Calculated properties

formula  space group  system  experiment  method  remark  work function [eV]
Ru2Al3  I4/mmm  (001) surface, 7.1 Å film  -  BLYP  -  2.75
Ta3Ge4Si2  No. 5  (001) surface, thickness t = 20.0 Å  -  optB86b-vdW  -  4.48
rock-salt ScN  Fm-3m  (001) surface, 15.8 Å film  -  DFT (PBE)  -  3.57
monoclinic molybdenum ditelluride  -  2D sheet, 2 ML  MoTe2 (1T' (monoclinic), P21/m): work function = 4.5 eV (film, UPS)  DFT-LDA  -  4.70
WMoN2  No. 156  (11-20) surface, thickness t = 8.8 Å  -  r2SCAN meta-GGA  -  4.12
TaWSi4  No. 65  (010) surface, thickness t = 15.9 Å  -  r2SCAN meta-GGA  -  4.32
TiTaSi2  No. 187  (11-20) surface, thickness t = 7.3 Å  -  MS2  -  3.60
Ru2GaP  No. 4  (100) surface, thickness t = 14.1 Å  -  r2SCAN meta-GGA  -  4.64
MnAu4  I4/m  (110) surface, 13.7 Å film  -  DFT (PBEsol)  -  4.99
B2 cobalt aluminide  -  (110) surface, thickness t = 8.1 Å  -  DFT (PBE)  -  4.85
Ta2WMoN4  Cm  (010) surface, 4.6 Å film  -  DFT (PBEsol)  -  3.56
hcp lanthanum  No. 194  (0001) surface, thickness t = 15.2 Å  La (A3 (hexagonal), P63/mmc): work function = 3.3 eV (thermionic emission)  DFT (PBE)  -  3.16
rutile vanadium dioxide  No. 136  (001) surface, thickness t = 7.1 Å  VO2 (P21/c): work function = 4.81 eV  vdW-DF2  -  5.19
MoReS4  Pmmn  sheet, 4 layers  -  r2SCAN meta-GGA  -  4.52
NiAs-type nickel bismuthide  -  (10-10) surface, thickness t = 10.7 Å  -  DFT-LDA  -  4.42
Hf3Sb  P63/mmc  (0001) surface, 5.2 Å film  -  DFT (PBE)  -  4.01
gallium selenide  -  neutral gallium vacancy in a sheet, supercell of 36 atoms  -  PBEsol+D3  doubtful  5.59
TaNi3  No. 59  (100) surface, thickness t = 8.5 Å  -  DFT (PBE)  -  4.80
NbIrGe  No. 62  (010) surface, thickness t = 7.8 Å  -  revPBE  -  4.47
VTaC2  No. 166  (10-10) surface, thickness t = 5.3 Å  -  r2SCAN meta-GGA  -  4.30
Zr2AlN3  No. 139  (001) surface, thickness t = 13.3 Å  -  DFT (PBEsol)  -  2.37
NbWS4  -  tantalum dopant on a niobium site in a sheet, 1 out of 6  -  DFT (PBEsol)  -  5.90
PdSn  -  (010)-oriented slab, ca. 8 Å thick, outermost palladium exchanged for gold  -  DFT (PBE)  -  4.46
Pt2Bi3Sb  No. 148  (0001) surface, thickness t = 4.0 Å  -  DFT (PBEsol)  -  3.94
Hf4PtCd  No. 12  (100) surface, thickness t = 5.6 Å  -  DFT-LDA  -  4.11
rock-salt lanthanum monoselenide  No. 225  (001) surface, thickness t = 9.2 Å  -  DFT (PBE)  -  2.40
Ta2NbC3  No. 139  (001) surface, thickness t = 13.3 Å  -  DFT (PBEsol)  -  3.81
HfMoN2  P-6m2  (11-20) surface, 6.0 Å film  -  DFT (PBE)  -  3.95
Pt2Ni  No. 164  (0001) surface, thickness t = 6.5 Å  -  WC  -  5.46
B1 gadolinium nitride  -  (001) surface, thickness t = 9.8 Å  -  DFT (PBEsol)  -  2.74
ScInSe3  P3m1  sheet, 3 layers  -  DFT-LDA  doubtful: the k-mesh, or the interpolation on it, may be too coarse  3.69
AgCoAl  No. 107  (100) surface, thickness t = 5.8 Å  -  DFT (PBE)  -  4.16